3C-SiC (F-43m)
functional: PBE
calculated largest spacing between adjacent energy levels near the Fermi level: 1.363 eV
calculated ε(lowest unoccupied) − ε(highest occupied): 1.363 eV
expt.: band gap = 2.2 eV (3C, 298 K)

K2PtC2 (P-3m1), under +2% of biaxial strain in the (0001) plane
functional: SCAN
calculated largest spacing between adjacent energy levels near the Fermi level: 1.045 eV
calculated ε(lowest unoccupied) − ε(highest occupied): 1.045 eV

cubic Ba<sub>2</sub>SnTiO<sub>6</sub> (Fm-3m, cubic)
functional: PBE0
calculated largest spacing between adjacent energy levels near the Fermi level: 4.840 eV
calculated ε(lowest unoccupied) − ε(highest occupied): 4.840 eV

monoclinic WSSe (Pm, monoclinic)
functional: PBE0@PBE
calculated largest spacing between adjacent energy levels near the Fermi level: 2.016 eV
calculated ε(lowest unoccupied) − ε(highest occupied): 2.016 eV
expt.: WSSe (P3m1): optical gap = 1.9 eV (film, 1 layer, 0 K, photoluminescence)

cotunnite-type SrH<sub>2</sub>
functional: r2SCAN+D4
calculated largest spacing between adjacent energy levels near the Fermi level: 3.622 eV
calculated ε(lowest unoccupied) − ε(highest occupied): 3.622 eV

rhombohedral Li<sub>2</sub>ZrMoO<sub>6</sub> (R3, rhombohedral)
functional: PBEsol
calculated largest spacing between adjacent energy levels near the Fermi level: 2.592 eV
calculated ε(lowest unoccupied) − ε(highest occupied): 2.592 eV

β-Si<sub>3</sub>N<sub>4</sub>, neutral point defect Va<sub>N</sub> (site 2 of 2), 28 atoms/cell
functional: PBE
remark: doubtful
calculated largest spacing between adjacent energy levels near the Fermi level: 1.145 eV
expt.: undoped Si3N4 (amorphous): band gap = 5.0 eV (298 K)

tetragonal SrTiO<sub>3</sub>
functional: AM05
calculated largest spacing between adjacent energy levels near the Fermi level: 1.969 eV
calculated ε(lowest unoccupied) − ε(highest occupied): 1.969 eV
expt.: band gap = 3.26 eV (perovskite, single crystal, 3 K, optical absorption)

anticotunnite Rb<sub>2</sub>S, neutral point defect H<sub>i</sub>, 24 atoms/cell
functional: LDA
calculated largest spacing between adjacent energy levels near the Fermi level: 1.628 eV
calculated ε(lowest unoccupied) − ε(highest occupied): 0.000 eV

monoclinic La<sub>2</sub>O<sub>3</sub> (C2/m, monoclinic), with -2.4% equibiaxial strain applied parallel to (10-10)
functional: LDA
calculated largest spacing between adjacent energy levels near the Fermi level: 3.549 eV
calculated ε(lowest unoccupied) − ε(highest occupied): 3.549 eV
expt.: unstrained La2O3 (P-3m1): band gap = 6.0 eV (indirect, approximate)

K3Na3B2S6 (P-1), neutral B-on-S antisite (site 1 of 3), 28-atom cell
functional: PBE
remark: doubtful
calculated largest spacing between adjacent energy levels near the Fermi level: 0.740 eV

rhombohedral Mg<sub>3</sub>Zn<sub>2</sub>O<sub>5</sub> (R-3m, rhombohedral), neutral point defect Va<sub>Zn</sub>, 40 atoms/cell
functional: PBE
calculated largest spacing between adjacent energy levels near the Fermi level: 2.756 eV
calculated ε(lowest unoccupied) − ε(highest occupied): 0.000 eV

bixbyite In<sub>2</sub>O<sub>3</sub> (Ia-3, cubic), neutral point defect Va<sub>O</sub>, 40 atoms/cell
functional: r2SCAN
calculated largest spacing between adjacent energy levels near the Fermi level: 1.267 eV
calculated ε(lowest unoccupied) − ε(highest occupied): 1.267 eV
expt.: undoped In2O3 (Ia-3): band gap = 2.6 eV

PbSi5C6 (Pm)
functional: GFN1-xTB (tight binding)
calculated largest spacing between adjacent energy levels near the Fermi level: 1.615 eV
calculated ε(lowest unoccupied) − ε(highest occupied): 1.615 eV

SnSi9 (I-4m2), Bi substituting for Sn, 1 in 5
functional: GFN1-xTB (tight binding)
calculated largest spacing between adjacent energy levels near the Fermi level: 0.355 eV
calculated ε(lowest unoccupied) − ε(highest occupied): 0.000 eV

tetragonal SrPb<sub>2</sub>Ti<sub>3</sub>O<sub>9</sub> (P4mm, tetragonal)
functional: HSE06
calculated largest spacing between adjacent energy levels near the Fermi level: 3.040 eV
calculated ε(lowest unoccupied) − ε(highest occupied): 3.040 eV